Computed values

ReSe4Zr [Cmmm, orthorhombic]
functional: r²SCAN+SOC
computed energy band gap: 0.00 eV

Hf3Se8Ti [R-3m, rhombohedral]
functional: r²SCAN+D3(BJ)
G_VRH: 18.34 GPa
modulus of elasticity (Hill average): 46.80 GPa
elastic tensor component C11: 123.5 GPa
elastic tensor component C12: 25.62 GPa
elastic tensor component C13: 9.20 GPa

TiCrB4 [P6/mmm]
functional: DFT-PBEsol
enthalpy of formation: -0.75 eV/atom

C4Cr5Nb3 [P4mm, tetragonal], spin-polarized, FM
functional: DFT (LDA)
net magnetic moment μ: 0.14 μB/atom

monoclinic cadmium metasilicate
functional: HSEsol
remark: doubtful
directionally averaged hole effective mass (harmonic mean): 4.254 m_e

As3SbSi2Zn2 [C2, monoclinic]
functional: HSEsol
computed minimum direct band gap: 1.313 eV
directionally averaged hole effective mass (harmonic mean): 0.175 m_e

Au2Ba2LuScTe6 [C2/m, monoclinic]
functional: DFT-r2SCAN
remark: doubtful: it includes the strain energy of another functional's geometry
enthalpy of formation: -1.34 eV/atom

S8SnVW2 [P3m1, trigonal]
functional: rMS-RPBEl
electronic density of states near the Fermi level (within about 0.4 eV): 0.362 states/eV per atom
degree of spin polarisation around EF: 37.73 %
largest atomic spin magnetic moment: 1.269 μB

Ni7Pd5Sc2Ti2 [I-42m, tetragonal], +3% biaxial strain in (001), no Poisson relaxation
functional: DFT-r2SCAN
electronic density of states near the Fermi level (within about 0.4 eV): 0.795 states/eV per atom
elastic strain energy: 26.18 meV atom⁻¹
average in-plane stress (σxx + σyy)/2 (tensile > 0): 10.05 GPa

Hg2MgSe4Zn [Aem2, orthorhombic]
functional: DFT-PBEsol
volume per atom: 26.5 Å^3/atom

Pt3Zr [I4/mmm, tetragonal]
functional: OFR2
volume per atom: 16.2 Å^3/atom
experimental value: Pt3Zr (Pm-3m): volume = 15.88 Å³/atom (diffraction)

C22H10Cl4N2 [P-1, triclinic], pressure: 1 GPa
functional: rVV10
remark: doubtful
directionally averaged hole effective mass (harmonic mean): 1.959 m_e

AlInSe3 [R3m, rhombohedral]
functional: rev-vdW-DF2
volume per atom: 25.1 Å^3/atom

BaMoSe3 [P6_3/mmc, hexagonal], pressure: 3 GPa
functional: DFT-PBEsol
electronic density of states near the Fermi level (within about 0.2 eV): 0.445 states/eV per atom
degree of spin polarisation around EF: 56.06 %
largest atomic spin magnetic moment: 1.038 μB

diiron carbide (Fe2C) [I4/mcm, tetragonal], pressure: 8 GPa
functional: DFT-r2SCAN
electronic density of states near the Fermi level (within about 0.2 eV): 0.652 states/eV per atom
degree of spin polarisation around EF: -14.50 %
largest atomic spin magnetic moment: 2.317 μB

NiPt2Ti3 [P2_1/m, monoclinic]
functional: TM
computed energy band gap: 0.00 eV

Br2Cl4KMoRb [C2, monoclinic], uniaxial strain ∥ [001]: -2.4%
functional: HISS
largest atomic spin magnetic moment: 1.566 μB

Ti2Nb2CN [P3m1]
functional: MS1
volume per atom: 13.3 Å^3/atom

Cr2Hf2N5V [R3m, rhombohedral]
functional: mBEEF
electronic density of states near the Fermi level (within about 0.2 eV): 0.475 states/eV per atom
degree of spin polarisation around EF: 35.09 %
largest atomic spin magnetic moment: 2.296 μB

NY2Zn [Cmcm, orthorhombic]
functional: vdW-DF
electronic density of states near the Fermi level (within about 0.2 eV): 0.471 states/eV per atom

Al3PtY4 [Pmm2, orthorhombic], (010) in-plane biaxial strain of -3%
functional: DFT-r2SCAN
volume per atom: 23.3 Å^3/atom

Co2FePt5 [Cm, monoclinic]
functional: DFT-r2SCAN
density ρ: 16.88 g/cm3
⟨dNN⟩: 2.651 Å
lattice parameter a: 10.87 Å
unit-cell edge length b: 7.658 Å
unit-cell parameter c: 7.673 Å
lattice angle β of the conventional cell: 134.9 °

AsLu2Te [P-3m1, trigonal]
functional: DFT-r2SCAN
electronic density of states near the Fermi level (within about 0.4 eV): 0.361 states/eV per atom
total energy with respect to the P63/mmc-ordered phase: 102.6 meV atom⁻¹

Ca3OSi [Imma, orthorhombic], uniaxial strain ∥ [100]: -2%
functional: GW (G₀W₀@r²SCAN)
computed energy band gap: 0.90 eV
experimental value: unstrained Ca3OSi (Imma): band gap = 0.87 eV (powder, diffuse reflectance)